Simulation summary

We ran PET-OMAD-S (machine-learned potential) on rhombohedral ordered Sc0.8Al0.2N (R-3m) and found that its mean atomic volume is 11 A^3/atom.
When trigonal Hf4Nb2CN5 (P-3m1) is calculated with PBEsol, the mean atomic volume is 11 A^3/atom.
We ran PBE on monoclinic Sc2ZrSiO7 (Cm) and found that its mean atomic volume is 13 A^3/atom.
When orthorhombic ordered W0.25Mo0.75S2 (Imm2) (-1% uniaxial strain along [001]) is calculated with GFN1-xTB (tight binding) (remark: doubtful: it relaxed to a cell whose proportions differ from the given one's by over 8%), the mean atomic volume is 17 A^3/atom.
We ran PBEsol on tetragonal PbCdGeS4 (I-4) (+1.2% biaxial strain in the (001) plane) and found that its mean atomic volume is 27 A^3/atom.
When trigonal Ga5AlAs6 (P3m1) (-1.2% biaxial strain in the (0001) plane) is calculated with PET-OMAD-S (machine-learned potential), the mean atomic volume is 22 A^3/atom.
We ran PBEsol on rhombohedral ScBN2 (R3) and found that its mean atomic volume is 12 A^3/atom.
We ran GFN1-xTB (tight binding) on wurtzite gallium phosphide (P63mc) (-2.4% uniaxial strain along [0001]) and found that its mean atomic volume is 22 A^3/atom. In the lab, unstrained GaP (F-43m) shows a volume of 20.24 Å³/atom (diffraction).
We ran r2SCAN on trigonal Ga6Al2P7As (P3m1) and found that its mean atomic volume is 21 A^3/atom.
We ran LDA on cubic cuprous oxide (Pn-3m) and found that its mean atomic volume is 12 A^3/atom. Experiment gives Cu2O (Pn-3m) a volume of 12.96 Å³/atom (diffraction).
We ran PBEsol on orthorhombic ZnPbS2 (Pmmn) and found that its mean atomic volume is 21 A^3/atom.
We ran PBEsol on cubic perovskite lanthanum scandate (Pm-3m) and found that its mean atomic volume is 13 A^3/atom. Measurements on LaScO3 (Pnma) find a volume of 13.31 Å³/atom (diffraction).
When Re3Cr3Pt2 (Amm2) is calculated with PBEsol, the mean atomic volume is 14 A^3/atom.
When LiSn2As2 (R-3m) is calculated with PBEsol, the mean atomic volume is 23 A^3/atom.
We ran PBE on hcp rhodium (P63/mmc) (+1.6% uniaxial strain along [11-20]) and found that its mean atomic volume is 14 A^3/atom. Measurements on unstrained Rh (Fm-3m) find a volume of 13.75 Å³/atom (diffraction).
We ran RPBE on potassium magnesium fluoride fluoroperovskite (+0.5% biaxial strain in the (110) plane) and found that its mean atomic volume is 14 A^3/atom. Measurements on unstrained KMgF3 (Pm-3m) find a volume of 12.70 Å³/atom (diffraction).
We ran PET-MAD-S 1.6 (machine-learned potential) on tetragonal W6RhPt (P4/mmm) and found that its mean atomic volume is 15 A^3/atom.
When cubic LuVO3 (Pm-3m) is calculated with PBEsol, the mean atomic volume is 11 A^3/atom.
We ran PET-OMAD-S (machine-learned potential) on Si2CGe (P3m1) (at 16 GPa) and found that its mean atomic volume is 13 A^3/atom.
We ran MACE-MPA-0+D3(BJ) (machine-learned potential) on tetragonal tin dioxide (P42/nmc) and found that its mean atomic volume is 11 A^3/atom. In experiments on SnO2 (P42/mnm), the volume is 11.91 Å³/atom (diffraction).
We ran LDA on tetragonal ordered Sc0.5Al0.5N (P4/mmm) (at 6 GPa) and found that its mean atomic volume is 9 A^3/atom.
We ran SevenNet-l3i5 (machine-learned potential) on La2RuScO6 (Fm-3m) and found that its mean atomic volume is 13 A^3/atom.
When tetragonal K2HgSnI6 (P4/mmm) is calculated with MACE-MPA-0 (machine-learned potential), the mean atomic volume is 46 A^3/atom.
When stannite Ag2ZnSnTe4 is calculated with PBEsol, the mean atomic volume is 31 A^3/atom.